At the r2SCAN level, AlHfIrSr (space group F-43m) shows a volume per atom of 19 Å³/atom.

According to HSE06, Be2CuAlTe4 (space group I-42m) has a volume per atom of 25 Å³/atom.

At the HSEsol level, HgMgP4Sn2 (space group I-4) shows a volume per atom of 25 Å³/atom.

According to r2SCAN+D3(BJ), H5NBr2 (space group Imm2) has a volume per atom of 16 Å³/atom.

At the LDA level, Cd3Se4Sn (space group I-42m) (+2% [100] uniaxial strain) shows a volume per atom of 29 Å³/atom.

According to r2SCAN, La2O5Sr3Te (space group P4/mmm) has a volume per atom of 22 Å³/atom.

According to HSE06, FeRhSi2 (space group P4/mmm) has a volume per atom of 12 Å³/atom.

At the PET-OMAD-S (machine-learned potential) level, As2Bi2GaIn3 (space group Pmm2) shows a volume per atom of 31 Å³/atom.

According to LAK, CdLi2MgSb2 (space group P-4m2) has a volume per atom of 26 Å³/atom.

According to WC, tetragonal BLiO2 has a volume per atom of 7 Å³/atom. In experiments on BLiO2 (P21/c), the volume is 9.26 Å³/atom (diffraction).

According to EAM (force field), CuAl2-type Ta2Ni (space group I4/mcm) (+2% biaxial strain in the (100) plane) has a volume per atom of 16 Å³/atom. When unstrained Ta2Ni (I4/mcm) is measured, the volume is 15.69 Å³/atom (diffraction).

At the PET-OMat-S (machine-learned potential) level, RbYS2 (space group P63/mmc) (+2.25% biaxial strain in the (10-10) plane) shows a volume per atom of 29 Å³/atom. As measured, unstrained RbYS2 (R-3m) has a volume of 26.95 Å³/atom (302 K, diffraction).

At the mBEEF level, Al2NiPt (space group I-4m2) shows a volume per atom of 13 Å³/atom.

According to r2SCAN+rVV10, Ag2LaSi2 (space group Fmmm) has a volume per atom of 20 Å³/atom. Experiment gives Ag2LaSi2 (I4/mmm) a volume of 19.63 Å³/atom (diffraction).

According to r2SCAN+SOC, ScY4 (space group I4/m) has a volume per atom of 31 Å³/atom.

According to PET-OMat-S (machine-learned potential), HfCoNiSi3 (space group R3m) (at 6 GPa) has a volume per atom of 14 Å³/atom.